According to GGA-PBE, BaSrSi4 in P-3m1 has a lowest optical-branch frequency at the BZ center (negative for an imaginary mode) of 81.37 cm⁻¹.

At the rev-vdW-DF2 level, BN in P-6m2 shows an E − E(P63/mmc) of -2.37 meV/atom.

According to PET-OMAD-S (machine-learned potential), BaPbAsI in Pmm2 has a formation energy of -0.7 eV per atom.

According to rigid-ion Morse (force field), Ba2SrTi3O9 in Pmm2 (-1% uniaxial strain along [010]) (remark: doubtful) has an elastic strain energy of 0.584 meV/atom and a uniaxial stress σ (positive in tension) of -1.498 GPa.

At the GGA-PBEsol level, Ti3CoSi3Ge in Pm shows a density of electronic states g(E) within roughly 0.2 eV on either side of the Fermi level of 0.613 states/eV per atom.

At the GGA-PBEsol level, Sc2PBr in P4/mmm (remark: doubtful) shows a density of electronic states g(E) within roughly 0.4 eV on either side of the Fermi level of 0.909 states/eV per atom.

Experimentally, AgAlSe2 (I-42d) at ambient pressure has a = 5.968 Å. Experimentally, AgAlSe2 (chalcopyrite, I-42d) at ambient pressure has a density of 5.07 g/cm³ (X-ray). According to GGA-PBE, chalcopyrite AgAlSe2 (at 6 GPa) has an a-axis length of 5.888 Å, a lattice constant c of 10.64 Å, a ρ_calc of 5.272 g cm⁻³, an avg. NN distance rNN of 2.419 Å, a minimum first-shell coordination distance d_min of Al of 2.363 Å and a longest Al–X distance (X = first-shell neighbor) of 2.363 Å.

According to r²SCAN, NbWMo2S8 in Imm2 (+3% biaxial strain in the (010) plane, other dimensions held) has a density of electronic states g(E) within roughly 0.4 eV on either side of the Fermi level of 0.212 states/eV per atom.

According to GGA-PBEsol, TiNbN2 in P-6m2 has a density of electronic states g(E) within roughly 0.2 eV on either side of the Fermi level of 0.455 states/eV per atom and an avg. Fermi velocity vF of 3.750 10⁵ m/s.

At the GGA-PBEsol level, Ge4SnSiN8 in R3m shows an a-axis length of 5.853 Å, a lattice constant c of 14.45 Å, a ρ_calc of 6.383 g cm⁻³, an avg. NN distance rNN of 1.901 Å, a minimum first-shell coordination distance d_min of Si of 1.805 Å and a longest Si–X distance (X = first-shell neighbor) of 1.890 Å.

Measurements on FeCO3 (calcite type, R-3c) find an ordered moment of 5 μB (for Fe, neutron diffraction). At the HSE03 level, siderite (FeCO3) in R-3c (spins ferromagnetic) shows a largest atomic spin magnetic moment of 3.530 μ_B.

According to r²SCAN, LiAgAu2I8 in P-1 has a computed VBM–CBM gap of 0.2 eV.

At the LDA level, HfSSe in C2/m (remark: doubtful: the gap is so narrow that the bands may be inverted) shows a hole effective mass mh* harmonically averaged over directions of 0.248 mₑ.

According to PBEsol+D3, trigonal Te in P3_221 (+1.6% uniaxial strain along [1-100]) has a lowest optical-branch frequency at the BZ center (negative for an imaginary mode) of 80.31 cm⁻¹.

At the GGA-PBEsol level, Si3N4 in Fd-3m (on the lattice of Ge3N4) shows an avg. NN distance rNN of 1.931 Å and an average first-shell bond length around the Si site of 1.967 Å.

At the GGA-PBEsol level, Ru2RhPt in P2/m (at 5 GPa) shows an average volume per atom of 14 Å^3/atom.